r2SCAN+D3(BJ) gives ScSi2 (space group Cmcm, #63) (on the lattice of ScGe2) a D(E) averaged from about 0.2 eV below to about 0.2 eV above EF of 0.375 states/eV per atom.

DFT (LDA) predicts that FeCu4In (space group F-43m) (remark: not the ground state) has a D(E) averaged from about 0.2 eV below to about 0.2 eV above EF of 1.133 states/eV per atom, a spin polarisation near the Fermi level of -63.22 % and a largest local magnetic moment (spin contribution) of 2.546 μ_B.

DFT-HSE06 gives AlIn4P4As (space group I-4m2, #119) (at 1 GPa) a computed energy gap of 1.59 eV.

DFT-r2SCAN predicts that PTeSe (space group C2/m) has an average P-site bond length (6 nearest neighbors) of 2.764 Å.

r2SCAN+D3(BJ) predicts that Al2Mg2Se5 (space group P-3m1, #164) has an a of 3.859 Å, a c-axis lattice parameter of 15.99 Å, a crystallographic density Dx of 4.004 g/cm^3 and a mean nearest-neighbour (NN) spacing of 2.451 Å. Experimentally, it has a = 3.88 Å.

DFT-r2SCAN predicts that Cd3HgTe4 (space group R3m) (+2.25% uniaxial strain along [1-100], other dimensions held) has a lowest optical-branch frequency at the BZ center (negative for an imaginary mode) of 20.19 cm^-1.

r2SCAN+D4 gives Mg3Zn2S3Se2 (space group Cm) an enthalpy of mixing ΔH_mix from the Cm end members Zn5S3Se2 and Mg5S3Se2 of 21.43 meV atom⁻¹.

DFT-r2SCAN predicts that Rb2NaAgTiTe4 (space group C222) has a lowest optical-branch frequency at the BZ center (negative for an imaginary mode) of 15.20 cm^-1.

WC gives GeSi7C8 (space group P-4m2) (on the lattice of SnSi7C8) a computed energy gap of 1.27 eV.

r2SCAN+SOC gives ZrY2P3 (space group I4/mmm, #139) (+0.5% biaxial strain in the (001) plane) a mean atomic volume of 21.4 Å³/atom.

DFT-PBEsol gives CoLi3O4 (space group Cmmm, #65) (remark: not the ground state) a net magnetic moment μ of 0.25 μ_B/atom.

DFT-HSE06 gives zincblende SiGe (+0.75% uniaxial strain along [110]) a crystallographic density Dx of 3.893 g/cm^3, a mean nearest-neighbour (NN) spacing of 2.404 Å, a shortest Ge–X distance (X in the first shell) of 2.404 Å, a maximum distance from Ge to its first-shell neighbors of 2.411 Å and a ⟨ε⊥⟩ of -0.143 %.